## F in #69, at 2 gigapascals
SevenNet-l3i5+D3(BJ) (machine-learned potential) results
remark: doubtful: it relaxed to a cell whose proportions differ from the given one's by over 8%; without LO-TO splitting
highest zone-center phonon: 826 cm-1

## CuAg3Si2Se6 in #1
DFT-HSE06 results
remark: without LO-TO splitting
highest zone-center phonon: 462 cm-1

## NbMo2Ru in #40
PET-OMAD-S (machine-learned potential) results
remark: without LO-TO splitting
highest zone-center phonon: 283 cm-1

## monoclinic Ga2S3 in #9
DFT-PBEsol results
remark: without LO-TO splitting
highest zone-center phonon: 392 cm-1
experimental value: highest zone-centre phonon 411 cm⁻¹ (powder, infrared spectroscopy)

## AgCuGa2S2Te2 in C2, on the lattice of AgCuIn2S2Te2
PET-OMAD-S+D3(BJ) (machine-learned potential) results
remark: without LO-TO splitting
highest zone-center phonon: 266 cm-1

## KNaCu2Se2 in #164, under biaxial strain of -3% in the (0001) plane
DFT-PBEsol results
remark: without LO-TO splitting
highest zone-center phonon: 256 cm-1

## Ca2Sc2O5 in #12
DFT-r2SCAN results
remark: without LO-TO splitting
highest zone-center phonon: 591 cm-1

## tetragonal Heusler FeRh2Sb
SevenNet-l3i5 (machine-learned potential) results
remark: without LO-TO splitting
highest zone-center phonon: 171 cm-1